Formula & Symmetry & System & experiment & Functional & Remark & Result \\
\hline
ThGeO$_4$ & I4$_1$/a, no. 88 & +1.5% biaxial strain in the (001) plane, other dimensions held & - & r2SCAN meta-GGA & - & mean distance to the nearest neighbour 1.888 Å; shortest distance from Ge to its first shell of neighbours 1.782 Å; longest distance from Ge to its first shell of neighbours 1.782 Å \\
Cd2OTe & P3m1 & - & - & DFT (PBE) & doubtful & energy of formation -0.5 eV/atom \\
Be2ZnCd3S6 & P1 & - & - & DFT (PBEsol) & - & volume 20 Å³/atom \\
LiGaS$_2$ & R$\bar{3}$m, no. 166 & - & - & DFT (PBE) & - & bulk modulus 57 GPa \\
beta-quartz GeO2 & P6222 & - & GeO2 (rutile, P42/mnm): band gap = 4.68 eV (10 K, optical absorption) & DFT (PBE) & - & theoretical band gap 3.1 eV \\
Ge3Si3N8 & Pm & +2% biaxial strain in the (010) plane, other dimensions held & - & HSE06@PBE & - & theoretical smallest direct gap 4.348 eV \\
Co$_3$Pd$_2$Ge$_2$Si$_3$ & Cmmm, no. 65 & at 2 GPa & - & rev-vdW-DF2 & - & density of states within about 0.2 eV of the Fermi level 0.519 states/eV per atom \\
MoRu$_2$Al & Fm$\bar{3}$m, no. 225 & at 6 GPa & - & DFT (PBEsol) & - & density of states within about 0.2 eV of the Fermi level 0.858 states/eV per atom; mean Fermi velocity 2.616 10⁵ m/s \\
MoSSe & P$\bar{6}$m2, no. 187 & -0.75% biaxial strain in the (0001) plane & - & PBE+D3(BJ) & - & volume 18 Å³/atom \\
InB$_2$Sb$_3$ & P3m1, no. 156 & - & - & DFT (PBE) & - & density 5.926 g/cm³; mean distance to the nearest neighbour 2.401 Å; lattice constant a 3.620 Å; lattice constant c 12.38 Å; mean distance from the B site to its 4 nearest neighbours 2.255 Å \\
HgMgSeTe & Pmm2 & - & - & PET-OMat-S (machine-learned potential) & - & lowest optical phonon at the zone centre (negative if imaginary) 28.12 cm⁻¹ \\
LiBiTe$_2$ & R3m, no. 160 & - & - & HSE06@PBE & - & theoretical smallest direct gap 1.775 eV \\
TaRuCoNi & F-43m & - & - & DFT-LDA & - & theoretical band gap 0.0 eV \\
NaCl-type SmO & - & - & - & r2SCAN meta-GGA & - & net moment 2.9 μB/atom \\
GeSn$_3$O$_4$ & P4mm, no. 99 & - & - & DFT (PBEsol) & - & theoretical smallest direct gap 1.475 eV \\
LaFeO$_3$ & Pm$\bar{3}$m, no. 221 & - & LaFeO3 (Pnma): formation enthalpy = -1374 kJ/mol, or -2.848 eV/atom (298 K) & DFT (PBE) & doubtful: it includes the strain energy of another functional's geometry & energy of formation -2.5 eV/atom \\